Calculated properties

[r2SCAN+rVV10] MgBe2Te3 (Cc): net magnetic moment = 0.00 μB/atom
[r²SCAN] Zn2VO4 (Imma): net magnetic moment = 0.00 μB/atom
[r²SCAN] KSnSb (P63mc): net magnetic moment = 0.00 μB/atom
[r²SCAN] GdNi4Si (Cmmm) (remark: the magnetic order is undecided): net magnetic moment = 1.18 μB/atom; vs expt.: saturation moment per atom 1.2 μB (powder, 5 K, magnetisation in 50 kOe)
[r²SCAN] SrHg5 (C2/m): net magnetic moment = 0.00 μB/atom
[r²SCAN] LiMgAs (P4/nmm): net magnetic moment = 0.00 μB/atom
[r²SCAN] BaMg2Al2N4 (Cm): net magnetic moment = 0.00 μB/atom
[r2SCAN+rVV10] CsSe4 (P21/c): net magnetic moment = 0.00 μB/atom
[r²SCAN] ZrTi3N4 (R-3m): net magnetic moment = 0.00 μB/atom
[r2SCAN+U] Nb2MoO6 (P2/c) (remark: the magnetic order is undecided): net magnetic moment = 0.00 μB/atom
[r2SCAN+rVV10] cryolite-type Na3ScCl6: net magnetic moment = 0.00 μB/atom
[r2SCAN+rVV10] BiSiTe3 (P-31m): net magnetic moment = 0.00 μB/atom